First-principles data

When NaSrHfNbO6 [F-43m] (+1% biaxial strain in the (001) plane) is calculated with PBE0@PBE, the calculated bandgap energy is 5.05 eV.
When SrTaNO₂ [Ima2] (-3% biaxial strain in the (001) plane) is calculated with GW (G0W0@PBEsol), the calculated lowest direct band-gap energy E_dir is 1.853 eV. Measurements on unstrained SrTaNO2 (I4/mcm) find a band gap of 2.1 eV.
We ran GGA-PBEsol on Co₂NiGa [P4/mmm] (spins up-down-up-down) (remark: doubtful) and found that its relative energy vs. the run started with all spins parallel is 84.99 meV per Co atom.
We ran MS-B86bl on Ir₄As₄TeS₃ [R3] and found that its average electron effective mass is 0.61 m0.
When CaCdOS [P6₃mc] (+0.5% uniaxial strain along [0001]) is calculated with HSE, the calculated lowest direct band-gap energy E_dir is 2.806 eV.
We ran GGA-PBEsol on LaRhTl4Si2 [P4/mmm] and found that its lowest optical phonon frequency at Γ (imaginary shown as negative) is 30.03 1/cm.
When SrCuCrS₃ [P2₁/m] (spins parallel) is calculated with vdW-DF2, the net spin moment is 0.50 Bohr magnetons per atom.
When Sr2Ir2Al7Cd [P2/m] is calculated with GGA-PBEsol, the B0 is 73 GPa.
When NaBaAgHfS₄ [P4̄2₁m] is calculated with HSE, the calculated bandgap energy is 2.83 eV.
We ran GFN1-xTB (tight binding) on wurtzite InP [P63mc] (-1.6% biaxial strain in the (10-10) plane) and found that its mean atomic volume is 26.3 Å3/atom. In the lab, unstrained InP (F-43m) shows a volume of 25.41 Å³/atom (diffraction).
When stannite Ag₂ZnSnS₄ is calculated with GGA-PBEsol, the mean atomic volume is 22.2 Å3/atom.
When MnPdNiGa [I4̄m2] (-1% biaxial strain in the (001) plane) is calculated with GGA-PBEsol, the mean atomic volume is 12.8 Å3/atom.
When NiCo₅Ge₃ [P6₃/mcm] (at 2 GPa) is calculated with GGA-PBEsol, the mean atomic volume is 11.1 Å3/atom.
When anorpiment (As₂S₃) (at 2 GPa) is calculated with PBEsol+D3(BJ), the average electron effective mass is 0.40 m0.
We ran GFN1-xTB (tight binding) on Ge₄Si₃C [R3m] and found that its mean atomic volume is 20.6 Å3/atom.
When Na₅InF₈ [R3̄m] (started as C2/m) is calculated with GGA-PBEsol, the median optical transition energy E_med is 12.73 eV and the total-energy difference E − E_R3̄m is 0.00 meV/atom.